Calculated properties

With PBEsol, we obtain for monoclinic TiW2ZrSi4 (Pm) a formation enthalpy of -0.44 eV/atom.
With PBEsol, we obtain for orthorhombic SnGe2S3 (Immm) a formation enthalpy of -0.31 eV/atom.
Calculations on L12 MnNi3 (Pm-3m) with TPSS yield a formation enthalpy of -0.12 eV/atom.
Calculations on hexagonal Pt4GeHf (P-6m2) with PET-MAD-S 1.6 (machine-learned potential) yield a formation enthalpy of -0.64 eV/atom.
Calculations on 57R-SiC with SevenNet-l3i5+D3(BJ) (machine-learned potential) yield a formation enthalpy of -0.32 eV/atom. In experiments on SiC (phase not stated), the formation enthalpy is -15 kcal/mol (298 K).
Calculations on monoclinic Pt4GeSi3 (Pm) with PBE yield a formation enthalpy of -0.61 eV/atom.
With r²SCAN, we obtain for monoclinic Al8ZrLa (C2/m) a formation enthalpy of -0.22 eV/atom.
With PBE, we obtain for rhombohedral Al4GaP5 (R3m) a formation enthalpy of -0.64 eV/atom.
Calculations on tetragonal Zn2PbPAs (P4mm) with PBE yield a formation enthalpy of -0.03 eV/atom.
Calculations on rhombohedral AlCu2Ni (R-3m) with LAK yield a formation enthalpy of 0.02 eV/atom.
Calculations on orthorhombic GaB7N4Sb4 (Pmm2) with rev-vdW-DF2 yield a formation enthalpy of 0.24 eV/atom.
Calculations on GeC (P63/mmc) with r²SCAN+rVV10 yield a formation enthalpy of 0.80 eV/atom.
Calculations on cubic PdSe (F-43m) with r²SCAN (remark: doubtful: it includes the strain energy of another functional's geometry) yield a formation enthalpy of -0.11 eV/atom.
Calculations on trigonal GaIn3Se2S2 (P3m1) with PBE+D3(BJ) yield a formation enthalpy of -0.56 eV/atom.
Calculations on Er12Mn5Pb (Immm) with PBE yield a formation enthalpy of -0.03 eV/atom.
With PET-MAD-S 1.6 (machine-learned potential), we obtain for monoclinic Zr2HfN3 (P21/m) a formation enthalpy of -1.96 eV/atom.
Calculations on tetragonal Hf2ScKO6 (P4/mmm) with PBE yield a formation enthalpy of -2.98 eV/atom.
Calculations on cubic CoRu (Pm-3m) with r²SCAN (remark: doubtful: it includes the strain energy of another functional's geometry) yield a formation enthalpy of 0.25 eV/atom.
With PBE+D3, we obtain for rock-salt InN (started as Cmcm) (remark: doubtful: it includes the strain energy of another functional's geometry) a formation enthalpy of 0.24 eV/atom. As measured, InN (wurtzite, P63mc) has a formation enthalpy of -4.6 kcal/mol (298 K).
With WC, we obtain for hexagonal Y5Sb3 (P63/mcm) (remark: doubtful: it includes the strain energy of another functional's geometry) a formation enthalpy of -1.04 eV/atom. In the lab, it shows a formation enthalpy of -888.4 kJ/mol (powder, high-temperature direct synthesis calorimetry).
With PBEsol, we obtain for BiTaO4 (Cmmm) (started as P2/m) a formation enthalpy of -2.10 eV/atom.
With PBE, we obtain for monoclinic GaInYN3 (C2/m) a formation enthalpy of -0.42 eV/atom.
With PBE+rVV10L, we obtain for orthorhombic NbScO4 (Cmmm) (remark: doubtful: it includes the strain energy of another functional's geometry) a formation enthalpy of -3.02 eV/atom.
With SevenNet-0 (machine-learned potential), we obtain for orthorhombic Mn3SeTe2 (Imm2) a formation enthalpy of -0.18 eV/atom.
Calculations on cubic ZrHfSnPbO6 (F-43m) with vdW-DF2 (remark: doubtful: it includes the strain energy of another functional's geometry) yield a formation enthalpy of -2.74 eV/atom.
Calculations on rhombohedral NbBiCs4Cl12 (R-3m) with MACE-MPA-0 (machine-learned potential) (remark: doubtful: it relaxed to a cell whose proportions differ from the given one's by over 8%) yield a formation enthalpy of -1.71 eV/atom.
Calculations on orthorhombic Pb8S2Se3Te3 (Pmm2) with LDA yield a formation enthalpy of -0.44 eV/atom.
With vdW-DF-cx, we obtain for orthorhombic Al2InAs2Sb (Imm2) (remark: doubtful: it includes the strain energy of another functional's geometry) a formation enthalpy of -0.26 eV/atom.
Calculations on trigonal Zn5Mg3O8 (P3m1) (P3m1 order with 25% unlike pairs) with PBE (remark: doubtful: it includes the strain energy of another functional's geometry) yield a formation enthalpy of -1.89 eV/atom.
With r²SCAN+rVV10, we obtain for trigonal GeScGa3Te7 (P3m1) a formation enthalpy of -0.43 eV/atom.
Calculations on orthorhombic TiCO4 (Cmmm) with SCAN (remark: doubtful: it includes the strain energy of another functional's geometry) yield a formation enthalpy of -1.14 eV/atom.
Calculations on LaPbGe (P-6m2) with PBE yield a formation enthalpy of -0.43 eV/atom.